DFT results

r2SCAN+rVV10 run on BO3Tl [C2/c] finished: cell volume per atom = 11 Å3/atom
vdW-DF3-opt2 run on Pb5Sn5Se9S [Pmc21] finished: net spin moment = 0.0 μB/atom
DFT-HSE06 run on BaP2Zr [I4/mcm] finished: calculated band-gap energy = 0.9 eV
DFT-r2SCAN run on AsLiSr [Pnma] finished: incompressibility = 42 GPa
DFT-r2SCAN run on NiInSb [F-43m] finished: cell volume per atom = 20 Å3/atom
r2SCAN+U+rVV10 run on copper(II) nitrate [Pbca] finished: cell volume per atom = 11 Å3/atom; vs measured: Cu(NO3)2 (Pmn21): volume 12.92 Å³/atom (diffraction)
DFT-HSE06 run on Be2GaPN4 [I-4] finished: calculated band-gap energy = 5.2 eV
DFT-r2SCAN run on Co7Ge2 [P21/m] finished: cell volume per atom = 11 Å3/atom